Simulation summary

Task: estimate the r²SCAN result for NbW2C2N (space group Amm2, #38).
Answer: elastic-constant Debye temperature TD 674.6 K

Q: What does optB88-vdW give for Lu3Zn2Ga (space group P4/mmm, #123)?
A: The mean density of states in a window of roughly ±0.2 eV centred on EF is 0.763 states/eV per atom.

Q: What does r2SCAN+SOC give for La3YO (space group Pm-3m, #221) (at a pressure of 1 GPa)?
A: The mean density of states in a window of roughly ±0.2 eV centred on EF is 0.778 states/eV per atom.

Q: What does SCAN give for MgZnO2 (space group P3m1, #156) ((0001) plane strained biaxially by +2%)?
A: The strain energy Es is 5.558 meV/atom and the average of the two in-plane principal stresses (tension taken as positive) is 3.643 GPa.

Q: What does MACE-MPA-0 (machine-learned potential) give for Pr2Sn2O5S2 (space group I4/mmm, #139)?
A: The Hill shear modulus is 51.07 GPa, the E_Hill is 133.5 GPa, the elastic stiffness constant C11 is 185.9 GPa, the elastic stiffness constant C12 is 63.41 GPa, the elastic stiffness constant C13 is 85.92 GPa and the elastic stiffness constant C33 is 201.4 GPa.

Task: estimate the r2SCAN+D3(BJ) result for InAl2Se3 (space group C2/m, #12).
Answer: average Se nearest-neighbor distance 2.429 Å

Q: What does LC-ωPBE give for YTlSSe (space group P-6m2, #187) (remark: without LO-TO splitting)?
A: The ω_max(Γ) is 309 1/cm.

Task: estimate the PET-MAD-S 1.6+D3(BJ) (machine-learned potential) result for ZnAl2Se4 (space group I-42m) (-2% biaxial strain in the (110) plane).
Answer: lowest q = 0 optical phonon frequency ν_opt (minus sign if imaginary) 90.80 1/cm

Q: What does AM05 give for Mo3Ag (space group P2/m)?
A: The mean density of states in a window of roughly ±0.2 eV centred on EF is 0.798 states/eV per atom and the Fermi-surface average of vF is 3.909 10⁵ m/s.

Task: estimate the PET-OMat-S (machine-learned potential) result for HfTi3C2 (space group Pm).
Answer: formation energy from the elements -0.66 eV atom⁻¹

In experiments on unstrained SiC (4-layer polytype, P63mc), the hole mobility is 120 cm²/(V s) (300 K, handbook's upper value for pure samples). In experiments on unstrained SiC (hexagonal, P63mc), the electron mobility is 0.04 m²/(V s).
Q: What does PBEsol on HSE06 bands with spin–orbit coupling give for 2H-SiC (space group P63mc) (+3.6% shear strain between [11-20] and [1-100])?
A: The isotropically averaged electron mobility μe at room temperature is 1699 cm²/Vs and the direction-averaged hole drift mobility at room temperature is 362.5 cm²/Vs.

Task: estimate the GGA-PBEsol result for VMo2S5Se (space group P3m1, #156) (lattice fixed to that of WMo2S5Se).
Answer: magnetic moment per atom 0.08 μ_B/atom

Q: What does SevenNet-l3i5 (machine-learned potential) give for Rb2MnI5Br (space group I4mm, #107)?
A: The Hill shear modulus is 2.75 GPa, the E_Hill is 7.53 GPa, the elastic stiffness constant C11 is 13.15 GPa, the elastic stiffness constant C12 is 7.71 GPa, the elastic stiffness constant C13 is 8.50 GPa and the elastic stiffness constant C33 is 12.30 GPa.

Task: estimate the MACE-MPA-0 (machine-learned potential) result for Hf4AuZn (space group Cmmm).
Answer: lowest q = 0 optical phonon frequency ν_opt (minus sign if imaginary) 55.97 1/cm

Task: estimate the HISS result for GeSn2Se6 (space group C2/m, #12).
Answer: theoretical Eg 1.07 eV

Q: What does DFT-LDA give for Cd2Pb2AsP2Sb (space group C2)?
A: The mean atomic volume is 28.8 Å³ per atom.